With DFT-PBEsol, we obtain for Lu2Si2O7 (C2/m) (at 4.5 GPa) a calculated smallest direct gap of 4.715 eV. In experiments on Lu2Si2O7 (C2/m) at ambient pressure, the optical gap is 7.15 eV (10 K, exciton peak in synchrotron VUV luminescence excitation).